Computed values

K4CdP2 (R-3m), -0.8% uniaxial strain along [11-20]
functional: DFT (r2SCAN)
atomic volume: 35.9 Å³ per atom

hexagonal CoAg (P-6m2, no. 187)
functional: DFT (PBEsol)
atomic volume: 13.8 Å³ per atom

trigonal CsAu₃S₂ (P-3m1, no. 164)
functional: DFT (r2SCAN)
atomic volume: 30.0 Å³ per atom
expt.: volume = 28.11 Å³/atom (diffraction)

PdNiS2 (Pmm2)
functional: DFT (PBEsol)
atomic volume: 16.8 Å³ per atom

cubic indium nitride
functional: DFT (PBEsol)
bulk elastic modulus: 135 GPa
expt.: InN (P63mc): bulk modulus = 126 GPa (powder)

FeCo2CSn (P4/mmm)
functional: MACE-MPA-0 (machine-learned potential)
elastic stiffness constant C44: 81.18 GPa

orthorhombic GeSi₂O₆ (C222, no. 21), under 9 GPa pressure
functional: DFT-LDA
atomic volume: 13.0 Å³ per atom

rhombohedral Cs₂Al₂SO₃ (R-3m, no. 166)
functional: SevenNet-0 (machine-learned potential)
atomic volume: 21.0 Å³ per atom

tetragonal BaPbZr₂O₆ (I-42m, no. 121)
functional: DFT (r2SCAN)
remark: doubtful
average electron effective mass: 0.49 m_e

rutile germanium dioxide (P4₂/mnm, no. 136), under biaxial strain of +0.5% in the (001) plane
functional: rigid-ion Morse (force field)
strain energy: 0.722 meV per atom
average in-plane stress (tensile positive): 2.430 GPa

cubic iridium triantimonide (Im-3, no. 204), -1.6% strain applied along the [111] axis
functional: PBE0@PBE
remark: doubtful: the smearing may have much effect on the result
theoretical bandgap: 1.14 eV

orthorhombic AsNbO₄ (Pna2₁, no. 33)
functional: DFT (PBEsol)
remark: doubtful
average electron effective mass: 2.78 m_e

delafossite silver indium oxide
functional: HSE06@PBE
theoretical minimum direct band gap: 2.528 eV
expt.: smallest direct gap = 3.0 eV (3-layer polytype, powder, diffuse reflectance)

Au6HgSn (R-3m)
functional: DFT (PBE)
density of states within about 0.2 eV of the Fermi energy: 0.276 states/eV per atom

VCuCl2F (C2/m), at 4.5 GPa
functional: hybrid DFT (HSE06)
magnetic moment: 0.00 Bohr magnetons per atom

tetragonal dimanganese arsenide (P4/nmm, no. 129), +1.2% strain applied along the [110] axis
functional: DFT-LDA
density of states within about 0.2 eV of the Fermi energy: 0.535 states/eV per atom
spin polarization ratio near the Fermi energy: -48.62 %
highest spin moment of any atom: 3.136 μ_B
expt.: unstrained Mn2As (tetragonal, P4/nmm): ordered moment = 3.7 μB (powder, for Mn, Mn(I) site, neutron diffraction)